We ran r2SCAN+rVV10 on trigonal ZrMoSe3Te (P3m1) (+0.5% (0001) biaxial strain) (remark: without LO-TO splitting) and found that its highest optical phonon frequency at Γ is 324 1/cm.

We ran HISS on tetragonal AgAlO2 (I-42d) (remark: without LO-TO splitting) and found that its highest optical phonon frequency at Γ is 834 1/cm. Experiment gives AgAlO2 (3-layer polytype, R-3m) a highest zone-centre phonon of 711 cm⁻¹ (powder, Raman).

When orthorhombic SrO2 (Cmcm) (lattice fixed to that of CaO2) is calculated with MACE-MPA-0+D3(BJ) (machine-learned potential) (remark: without LO-TO splitting), the highest optical phonon frequency at Γ is 886 1/cm. In experiments on unstrained SrO2 (I4/mmm), the highest zone-centre phonon is 865 cm⁻¹ (powder, Raman).

We ran DFT-PBEsol on monoclinic Tl2PdHgI6 (C2/m) (remark: without LO-TO splitting) and found that its highest optical phonon frequency at Γ is 212 1/cm.

When monoclinic SOI2 (P2_1/m) (lattice fixed to that of SOBr2) is calculated with rVV10 (remark: without LO-TO splitting), the highest optical phonon frequency at Γ is 1097 1/cm.

When L21 NbCo2Al (+4.5% shear deformation between [001] and [110]) is calculated with hybrid DFT (HSE06) (remark: without LO-TO splitting), the highest optical phonon frequency at Γ is 339 1/cm.

When trigonal CaScAu2Ga2 (P-3m1) (at p = 4 GPa) is calculated with DFT-PBEsol (remark: without LO-TO splitting), the highest optical phonon frequency at Γ is 243 1/cm.

When rhombohedral SrMgC2O6 (R-3) (-1% (0001) biaxial strain) is calculated with DFT (r2SCAN) (remark: without LO-TO splitting), the highest optical phonon frequency at Γ is 1460 1/cm.

We ran DFT-PBEsol on rhombohedral CaNiSi2 (R3m) (remark: without LO-TO splitting) and found that its highest optical phonon frequency at Γ is 380 1/cm.

We ran PET-OMat-S (machine-learned potential) on monoclinic Ti2NbV2Fe (C2/m) (-3% (100) biaxial strain) (remark: without LO-TO splitting) and found that its highest optical phonon frequency at Γ is 396 1/cm.

When GdCuO2 (P63/mmc) (at 1.5 GPa) is calculated with rigid-ion Morse (force field) (remark: doubtful: it relaxed to a cell whose proportions differ from the given one's by over 8%; without LO-TO splitting), the highest optical phonon frequency at Γ is 795 1/cm.

We ran DFT-PBEsol on orthorhombic Ce2Ru2Zn (Immm) (remark: without LO-TO splitting) and found that its highest optical phonon frequency at Γ is 235 1/cm.

When rhombohedral ordered GaP0.2Sb0.8 (R3m) is calculated with DFT-PBEsol (remark: without LO-TO splitting), the highest optical phonon frequency at Γ is 336 1/cm.

We ran PBEsol+D4 on zinc-blende AlAs (F-43m) (+1% biaxial strain in the (111) plane) (remark: without LO-TO splitting) and found that its highest optical phonon frequency at Γ is 356 1/cm. Experiment gives unstrained AlAs (zinc blende, F-43m) a highest zone-centre phonon of 363 cm⁻¹ (Raman).

We ran rVV10 on rhombohedral Ca2IrNi (R3m) (lattice fixed to that of Sr2IrNi) (remark: without LO-TO splitting) and found that its highest optical phonon frequency at Γ is 242 1/cm.

We ran DFT (r2SCAN) on orthorhombic TaNb2 (Cmcm) (remark: without LO-TO splitting) and found that its highest optical phonon frequency at Γ is 202 1/cm.

We ran DFT (r2SCAN) on CaIr2Al3 (P4/mmm) (remark: without LO-TO splitting) and found that its highest optical phonon frequency at Γ is 415 1/cm.

We ran PET-OMat-S (machine-learned potential) on cubic Ca2Sn (Fm-3m) (lattice fixed to that of Ca2Ge) (remark: without LO-TO splitting) and found that its highest optical phonon frequency at Γ is 199 1/cm.

We ran hybrid DFT (HSE06) on rhombohedral Nb3W2 (R-3m) (remark: without LO-TO splitting) and found that its highest optical phonon frequency at Γ is 247 1/cm.

When isoferroplatinum (FePt3) (+0.8% (001) biaxial strain) is calculated with MEAM (force field) (remark: not the ground state; without LO-TO splitting), the highest optical phonon frequency at Γ is 213 1/cm.

When monoclinic Ge3STe2 (Cm) is calculated with PET-OMat-S (machine-learned potential) (remark: without LO-TO splitting), the highest optical phonon frequency at Γ is 228 1/cm.

When tetragonal TiMo7 (P4/mmm) is calculated with DFT (r2SCAN) (remark: without LO-TO splitting), the highest optical phonon frequency at Γ is 299 1/cm.

When orthorhombic MoPAs (Cmc2_1) (-2.25% (001) biaxial strain) is calculated with MACE-MPA-0 (machine-learned potential) (remark: without LO-TO splitting), the highest optical phonon frequency at Γ is 388 1/cm.

When tetragonal CuSc4AlTe8 (P-42m) (lattice fixed to that of CuIn4AlTe8) is calculated with HSEsol (remark: without LO-TO splitting), the highest optical phonon frequency at Γ is 320 1/cm.